{"compound": "alpha-silver gallium oxide", "system": "start: r²SCAN", "method": "GW (G0W0 from r2SCAN)", "calculated energy gap [eV]": 2.1, "expt.": "optical gap = 2.38 eV (optical onset)"}
{"compound": "ErSF", "space_group": "P4/nmm", "method": "DFT-HSE06", "remark": "4f levels left out", "calculated energy gap [eV]": 2.2}
{"compound": "post-perovskite magnesium metagermanate", "method": "DFT-r2SCAN", "calculated energy gap [eV]": 3.6, "expt.": "MgGeO3 (Pbca): optical gap = 5.68 eV (polycrystal, 295 K, diffuse reflectance)"}
{"compound": "Pb7MgTi12O32", "space_group": "Cm", "method": "HSE06+D3", "calculated energy gap [eV]": 2.8}
{"compound": "BiSc15In32O72", "space_group": "P3", "method": "DFT-HSE06", "calculated energy gap [eV]": 2.7}
{"compound": "SrAg2GeS4", "space_group": "I222", "method": "DFT-HSE06", "calculated energy gap [eV]": 1.4, "expt.": "SrAg2GeS4 (tetragonal Ag2BaGeS4 type, I-42m): band gap = 1.73 eV (powder, diffuse reflectance)"}
{"compound": "Mg3SeS2", "space_group": "Cc", "method": "DFT-HSE06", "calculated energy gap [eV]": 4.1}
{"compound": "Rb2ZnGeTe4", "space_group": "I-42m", "method": "HSE06+D3", "calculated energy gap [eV]": 1.1}
{"compound": "Zn2GaO2N", "space_group": "Cmc2_1", "method": "r2SCAN+rVV10", "calculated energy gap [eV]": 1.4}
{"compound": "scandium chromite", "space_group": "R3c", "method": "DFT-r2SCAN", "calculated energy gap [eV]": 2.7}
{"compound": "CuIn8(PF6)7F6", "space_group": "P1", "method": "DFT-HSE06", "calculated energy gap [eV]": 3.8}
{"compound": "Gd7Ni8AlO16", "space_group": "P-1", "method": "DFT-r2SCAN", "calculated energy gap [eV]": 0.4}
{"compound": "Cu2Sn", "space_group": "P4/nmm", "method": "DFT-r2SCAN", "calculated energy gap [eV]": 0.0}
{"compound": "Tl2ZnSnTe4", "space_group": "I-42m", "method": "DFT-HSE06", "calculated energy gap [eV]": 0.8}
{"compound": "CdTiNb2O8", "space_group": "P2", "method": "DFT-HSE06", "calculated energy gap [eV]": 4.1}
{"compound": "LuWN2", "space_group": "Pnma", "method": "DFT-HSE06", "calculated energy gap [eV]": 0.0}
{"compound": "RbYO2", "space_group": "R-3m", "method": "DFT-HSE06", "calculated energy gap [eV]": 5.2}
{"compound": "CuCd8Sb15", "space_group": "P1", "method": "DFT-HSE06", "calculated energy gap [eV]": 0.6}
{"compound": "orthorhombic palladium diselenide", "space_group": "Pbca", "system": "start: HSE06", "method": "GW (G0W0 from HSE06)", "calculated energy gap [eV]": 0.7, "expt.": "band gap = 0.4 eV (orthorhombic, polycrystal, thermal gap, p-type)"}
{"compound": "MgZr2Ir2", "space_group": "I4/mmm", "method": "DFT-r2SCAN", "calculated energy gap [eV]": 0.0}
{"compound": "Ba2LaBiO6", "space_group": "C2/m", "system": "start: r²SCAN", "method": "GW (G0W0 from r2SCAN)", "calculated energy gap [eV]": 3.9, "expt.": "optical gap = 1.77 eV (monoclinic double perovskite, powder, diffuse reflectance)"}
{"compound": "RuMo7Se16", "space_group": "P1", "method": "r2SCAN+rVV10", "calculated energy gap [eV]": 0.3}
{"compound": "B20 ruthenium monosilicide", "method": "DD-RSH-CAM with spin-orbit coupling", "calculated energy gap [eV]": 0.4, "expt.": "band gap = 0.26 eV (electrical transport)"}
{"compound": "Li2ZnSiTe4", "space_group": "I-42m", "method": "HSE06+D3", "calculated energy gap [eV]": 1.9}